First-principles data

When unstrained NaCl (Fm-3m) is measured, the band gap is 9.0 eV. NaCl (sodium chloride) (+2.25% isotropic strain within the (110) plane) was studied in GW (G0W0 from PBE), where its computed band gap equals 7.84 eV.
InBiS₂ (No. 166) (+1.6% isotropic strain within the (0001) plane) was studied in optPBE-vdW, where its computed band gap equals 0.00 eV.
Au₅AgSb (No. 123) ((100) plane strained biaxially by -4.5%, remaining dimensions unchanged) was studied in PBEsol, where its computed band gap equals 0.00 eV.
PtCo₃ (No. 221) (lattice fixed to that of PtCu₃) was studied in LDA, where its computed band gap equals 0.00 eV.